Calculated properties

With r²SCAN, we obtain for Na4CuPdF8 (P-1) (-1.6% biaxial strain in the (100) plane) a mean atomic volume of 12.4 Å^3/atom. Calculations on hexagonal YAlO3 (uniaxial [1-100] strain of -1.6%) with r²SCAN yield a mean atomic volume of 11.7 Å^3/atom. As measured, unstrained YAlO3 (P63/mmc) has a volume of 12.34 Å³/atom (diffraction). With LDA, we obtain for ordered AlSe0.75S0.25 (P3m1, trigonal) a mean atomic volume of 23.1 Å^3/atom. With rev-vdW-DF2, we obtain for Cd2PCl (P4mm, tetragonal) a mean atomic volume of 24.2 Å^3/atom.